Calculated properties

Compound & Symmetry & System & experiment & Method & Result \\
\hline
PtF4 & Cmce, orthorhombic & spin-unpolarized & PtF4 (Fdd2): formation enthalpy -1.412 eV per atom (at 298 K, by solution calorimetry) & PBE & formation energy -1.17 eV/atom \\
RbRhPb3 & P63/mmc, hexagonal & - & - & r²SCAN+rVV10 & shear modulus 22 GPa; Young's modulus 54 GPa \\